AlCaSi in Pnma by DFT (r2SCAN) → cell volume per atom 21 Å³ per atom
WMo in Fd-3m by DFT (r2SCAN) → cell volume per atom 16 Å³ per atom
Bi3K2RbS6 in P-3m1 by r2SCAN+rVV10 → cell volume per atom 27 Å³ per atom
Na3TaSeS3 in R3c by r2SCAN+rVV10 → cell volume per atom 23 Å³ per atom
Ca2Ge3O8 in R-3m by DFT (r2SCAN) → cell volume per atom 12 Å³ per atom
spinel Al2HgS4 by hybrid DFT (HSE06) → cell volume per atom 20 Å³ per atom; vs experiment: Al2HgS4 (I-4): volume = 22.07 Å³/atom (diffraction)
K2ZrO3 in Cmc21 by DFT (r2SCAN) → cell volume per atom 18 Å³ per atom; vs experiment: K2ZrO3 (Pnma): volume = 18.20 Å³/atom (diffraction)
GeW6O14 in P3 by r2SCAN+U → cell volume per atom 11 Å³ per atom
KHf2Zr4As3Te6 in C2/m by DFT (r2SCAN) → cell volume per atom 30 Å³ per atom
Y8Rh7 in Pm-3m by DFT (r2SCAN) → cell volume per atom 21 Å³ per atom
TaLuRa2O6 in P-3m1 by PBE0 → cell volume per atom 16 Å³ per atom
NaPd3Tl5 in C2/m, no spin by DFT (r2SCAN) → cell volume per atom 24 Å³ per atom
Sn8Si4TeSe5S10 in P1 by r2SCAN+rVV10 → cell volume per atom 26 Å³ per atom
SrO2 (strontium peroxide) in I4/mmm by rev-vdW-DF2 → cell volume per atom 14 Å³ per atom; vs experiment: volume = 13.76 Å³/atom (diffraction)
Al2TiO5 (aluminium titanate) in Pnma by DFT (r2SCAN) → cell volume per atom 10 Å³ per atom
LuSbTe3 in R-3m by r2SCAN+rVV10 → cell volume per atom 33 Å³ per atom
AgPd3H4 in Pbam by DFT (r2SCAN) → cell volume per atom 10 Å³ per atom
Ga3Y2LuO9 in P63cm by DFT (r2SCAN) → cell volume per atom 12 Å³ per atom
Ga2Hg3Ag2S2Cl6 in P-1 by HSEsol → cell volume per atom 27 Å³ per atom
Cu3AgO4 in P42/m by r2SCAN+U → cell volume per atom 11 Å³ per atom
ordered Sn0.5Si0.5S2 in C2/m by r2SCAN+rVV10 → cell volume per atom 23 Å³ per atom
BeZr3B5 in P2/m by DFT (r2SCAN) → cell volume per atom 11 Å³ per atom
ZnCu2GeTe3S in Cm by r2SCAN+rVV10 → cell volume per atom 24 Å³ per atom
Ga3Ir4As3Se6 in R-3 by r2SCAN+rVV10 → cell volume per atom 20 Å³ per atom